Q: What does r²SCAN+rVV10 give for monoclinic Ti7Sn4 (No. 12)?
A: The energy of formation is -0.40 eV per atom.

Task: estimate the r²SCAN+rVV10 result for orthorhombic La3RhSb (No. 62).
Answer: energy of formation -0.99 eV per atom

Q: What does r²SCAN+rVV10 give for tetragonal Zr3BiTe (No. 129)?
A: The energy of formation is -0.56 eV per atom.

Task: estimate the DFT-r2SCAN result for monoclinic AlTaO4 (No. 12).
Answer: energy of formation -3.20 eV per atom

Task: estimate the DFT-r2SCAN result for tetragonal Rh2NbAl (No. 123).
Answer: energy of formation -0.84 eV per atom

Q: What does r²SCAN+rVV10 give for tetragonal CaHg2Bi (No. 139)?
A: The energy of formation is -0.47 eV per atom.

Task: estimate the r²SCAN+U+rVV10 result for monoclinic LiNiO2 (No. 12).
Answer: energy of formation -1.50 eV per atom
Measurements on LiNiO2 (R-3m) find a formation enthalpy of -593.2 kJ/mol, or -1.537 eV/atom (powder, 298 K, high-temperature oxide melt drop solution calorimetry).

Task: estimate the DFT-r2SCAN result for zircon-type ScVO4 (I41/amd).
Answer: energy of formation -3.14 eV per atom

Q: What does DFT-r2SCAN give for LiNbO3-type MgTiO3 (R3c)?
A: The energy of formation is -3.24 eV per atom.
In experiments on MgTiO3 (R-3), the formation enthalpy is -1571.8 kJ/mol (298 K).

Q: What does DFT-r2SCAN give for cubic MoPd12 (No. 204)?
A: The energy of formation is 0.01 eV per atom.

Q: What does DFT-r2SCAN give for hexagonal NdAu2Sn (No. 194)?
A: The energy of formation is -0.76 eV per atom.

Q: What does DFT-r2SCAN give for tetragonal MgInGaS4 (No. 91)?
A: The energy of formation is -1.03 eV per atom.